Calculated properties

Calculations on ScTe (scandium monotelluride) [P63/mmc, hexagonal] (+1% biaxial strain parallel to (0001)) with r2SCAN meta-GGA yield an a of 4.173 Å, a lattice parameter c of 13.61 Å, a density of 5.586 g/cm^3, a mean distance to the closest neighbouring atom of 2.927 Å, a shortest Sc–neighbor distance in the first coordination shell of 2.905 Å and a d_max from Sc to its first coordination shell of 2.995 Å. Measurements on unstrained ScTe (P63/mmc) find a = 4.097, c = 13.602 Å (293 K, diffraction). Measurements on unstrained ScTe (hexagonal, P63/mmc) find a density of 5.65 g/cm³ (298 K).
With HISS, we obtain for AgAl2S4 [P-42m] (+1.5% biaxial strain in the (001) plane, other dimensions held) a D(E) averaged from about 0.2 eV below to about 0.2 eV above EF of 0.535 states/eV per atom, a strain energy per atom of 3.734 meV atom⁻¹ and an average in-plane stress (tensile positive) of 1.664 GPa.
Calculations on FeCoPd6 [P4/mmm] (at 10 GPa) with r2SCAN meta-GGA yield a D(E) averaged from about 0.2 eV below to about 0.2 eV above EF of 0.718 states/eV per atom, a degree of spin polarisation around EF of -51.02 % and a highest spin moment of any atom of 3.440 μ_B.
Calculations on AcCd2BiO6 [R3] (R3 order with 62% unlike pairs) with HSE06 hybrid DFT yield an E_rel (reference: R3 ordering, 71% unlike pairs) of -1.975 meV atom⁻¹.
With HSE06 hybrid DFT, we obtain for BaTiSe3 [P63/mmc] (-2% uniaxial strain along [0001]) a calculated E_gap of 0.00 eV. Experimentally, unstrained BaTiSe3 (P63/mmc) has a band gap of 0.2 eV (polarised FTIR transmission).
With PET-OMat-S+D3(BJ) (machine-learned potential), we obtain for Ag2LaSbTe3S [Pm, monoclinic] a bulk modulus K of 48 GPa.
Calculations on Rh8Ge [I4/mmm] (+1.5% biaxial strain in the (110) plane) with HSE06 hybrid DFT yield a calculated E_gap of 0.00 eV.
With DFT-LDA, we obtain for LiAg2 [Fd-3m, cubic] an average volume per atom of 18.0 Å³ per atom.